Simulation summary

According to rVV10, tetragonal ZnSnO2 (#99) has a ρ_calc of 5.160 g/cm³, an average nearest-neighbor distance ⟨d_NN⟩ of 2.091 Å, a lattice parameter along the a axis of 3.920 Å, a c of 4.526 Å and an average of the 4 shortest interatomic distances from the Zn site of 2.035 Å.

According to TPSS, cubic ordered Mg0.75Zn0.25Te (#215) (+2% biaxial strain in the (111) plane, other dimensions held) has an average electron effective mass of 0.17 m_0.

According to DFT-LDA, orthorhombic BiPO4 (#63) (+2.25% biaxial strain in the (010) plane) has a computed energy gap of 3.70 eV. Experiment gives unstrained BiPO4 (phase not stated) a band gap of 3.7 eV.

At the GGA-PBE level, trigonal CaBe2CS (#156) (+1.2% biaxial strain in the (0001) plane) shows a minimum optical phonon frequency ω_min at the Γ point (imaginary modes negative) of 172.0 cm^-1 and an average high-frequency dielectric constant of 7.237.

At the GGA-PBE level, orthorhombic MnCoB2 (#31) (+1.6% uniaxial strain along [100]) shows a magnetization M of 0.48 μB per atom. As measured, unstrained Co0.5Mn0.5B (alloy, Pnma) has a saturation moment per atom of 0.4245 μB (VSM).

At the GGA-PBEsol level, CuCo3PtNi3 (P-4m2) shows a magnetization M of 0.90 μB per atom.

At the GGA-PBE level, tetragonal Mn4Zr3Si6 (#139) shows a heat of formation of -0.59 eV atom⁻¹.

At the GGA-PBE level, ScGe2SbTe5 (P3m1) shows a computed energy gap of 0.41 eV.

According to DFT-LDA, YNbO4 (P-4m2) has a lattice parameter along the a axis of 3.531 Å, a c of 5.279 Å and a ρ_calc of 6.200 g/cm³. Experimentally, YNbO4 (C2/c) has a density of 5.52 g/cm³.

At the GGA-PBEsol level, monoclinic AgHgAsTe3 (#9) (remark: doubtful) shows an average electron effective mass of 0.19 m_0.

According to GGA-PBE, cubic ordered CaZr0.5Hf0.5O3 (#225) has an average electron effective mass of 0.51 m_0.

At the GGA-PBEsol level, Cd3SiO5 (P4/nmm) (+1% biaxial strain in the (001) plane, other dimensions held) shows a ΔE vs. the undeformed cell of 1.905 meV atom⁻¹ and an average in-plane normal stress (+ tensile, − compressive) of 2.652 GPa.

According to PET-OMat-S (machine-learned potential), a nanosheet of W2MoS6 (+4.8% uniaxial strain along a shortest lattice vector, other dimensions held) has a ΔE vs. the undeformed cell of 24.97 meV atom⁻¹ and a σ_2D (uniaxial, tensile positive) of 5.403 N/m.

According to PET-OMat-S+D3(BJ) (machine-learned potential), orthorhombic Ta2NbAsO10 (#38) (+3% biaxial strain in the (001) plane, other dimensions held) has a ΔE vs. the undeformed cell of 17.69 meV atom⁻¹ and an average in-plane normal stress (+ tensile, − compressive) of 5.575 GPa.

According to GGA-PBEsol, trigonal Rb4GaVF12 (#164) (+3% uniaxial strain along [0001], other dimensions held) has a static dielectric constant κ of 7.5.

At the GGA-PBEsol level, Zr3Si3N8 (R-3m) shows an incompressibility of 231 GPa.

According to GGA-PBE, L21 LuAu2In (-1.5% biaxial strain in the (001) plane) has a volume of 20.7 A^3/atom. In the lab, unstrained LuAu2In (Fm-3m) shows a volume of 19.84 Å³/atom (diffraction).

At the GGA-PBE level, a nanosheet of ordered Hf0.75Zr0.25Se2 shows an average electron effective mass of 0.33 m_0.

According to revPBE, a nanosheet of ordered Hf0.5Zr0.5SSe (-1% biaxial strain in its plane) has a computed energy gap of 0.50 eV.

According to GGA-PBE, a nanosheet of ordered W0.5Mo0.5S2 (+2% uniaxial strain in its plane, at right angles to a shortest lattice vector, other dimensions held) has a VBM depth below vacuum of 5.71 eV.

According to rev-vdW-DF2, tetragonal CdPbO2 (#99) has a minimum optical phonon frequency ω_min at the Γ point (imaginary modes negative) of 105.5 cm^-1.

At the GGA-PBE level, Al3PAsSb (P3m1) shows a volume of 24.7 A^3/atom.

At the DFT-LDA level, layered perovskite KLaTiO4 (+1.6% biaxial strain in the (001) plane) shows an average electron effective mass of 0.78 m_0.

At the MACE-MPA-0 (machine-learned potential) level, Sc3YIn2Ga3N9 (P31m) shows a volume of 11.5 A^3/atom.

According to r²SCAN, eta2-AlCu has a lattice parameter along the a axis of 11.96 Å, a b-axis lattice constant of 4.066 Å, a c of 6.854 Å, a ρ_calc of 5.497 g/cm³, an average nearest-neighbor distance ⟨d_NN⟩ of 2.447 Å and an angle between the a and c axes of the conventional cell of 124.9 degrees. When it is measured, the density is 5.31 g/cm³ (η).

At the GGA-PBEsol level, rutile TiO2 (-0.5% biaxial strain in the (001) plane) shows a ΔE vs. the undeformed cell of 0.634 meV atom⁻¹ and an average in-plane normal stress (+ tensile, − compressive) of -1.868 GPa.

At the GGA-PBEsol level, monoclinic HfO2 (#14) shows a transverse sound velocity v_t of the polycrystalline aggregate of 3.140 km/s and a Debye temperature from elastic constants of 462.5 K. In the lab, it shows a Debye temperature of 484 K (polycrystal, from elastic constants, from sonic-resonance elastic moduli).

At the r²SCAN level, β-quartz SiO2 (+1% uniaxial strain along [1-100]) shows an average electron effective mass of 0.52 m_0. When SiO2 (amorphous) is measured, the electron mass is 0.5 m_e (film, tunnelling effective mass, thermally grown thin oxide, Fowler-Nordheim tunnelling).

At the PW91 level, hexagonal Ga2AlN3 (#186) shows a computed direct band gap of 2.643 eV. In the lab, Ga2AlN3 (alloy, P63mc) shows a band gap of 4.09 eV (film, photoluminescence peak).

According to SevenNet-l3i5+D3(BJ) (machine-learned potential), rhombohedral MoS2 (-1.5% biaxial strain in the (0001) plane) has a ΔE vs. the undeformed cell of 6.979 meV atom⁻¹ and an average in-plane normal stress (+ tensile, − compressive) of -4.443 GPa.

According to MACE-MPA-0+D3(BJ) (machine-learned potential), wurtzite CuI (#186) (+0.8% uniaxial strain along [0001]) has a volume of 26.7 A^3/atom. Experiment gives unstrained CuI (P63mc) a volume of 28.51 Å³/atom (diffraction).

At the r²SCAN level, HfZrN2 (P-6m2) shows a mean density of states in a window of roughly ±0.2 eV centred on E_F of 0.256 states/eV per atom.